formula & symmetry & case & experiment & method & remark & magnetization M [μB/atom] \\
\hline
quaternary Heusler MnCoNiSn & - & -1% biaxial strain in the (001) plane & unstrained MnCoNiSn (F-43m): saturation moment per atom = 1.2 μB (5 K, magnetisation isotherm to 50 kOe) & AM05 & - & 1.2 \\
corundum-type V2O3 & R-3c & -3.6% biaxial strain in the (10-10) plane & - & OFR2 & - & 0.8 \\
Co3PtN & Pm-3m & - & - & r²SCAN+SOC & - & 1.1 \\
PdNi2Ga & P4/mmm & +0.8% biaxial strain in the (110) plane & - & hybrid DFT (HSE06) & doubtful: it relaxed to a cell whose proportions differ from the given one's by over 8% & 0.3 \\
Ta2Fe2Ir3Rh & Fmmm & - & - & DFT (r2SCAN) & - & 0.7 \\
AgCoPd2As2 & P-4m2 & on the lattice of RhCoPd2As2 & - & hybrid DFT (HSE06) & - & 0.3 \\
Ti2Cu3Ga & R-3m & - & - & DFT-PBEsol & - & 0.4 \\
L12 MnNi3 & - & -2% uniaxial strain along [001] & unstrained MnNi3 (Cu3Au type (L1_2), Pm-3m): saturation moment per atom = 1.02 μB & DFT (r2SCAN) & - & 1.4 \\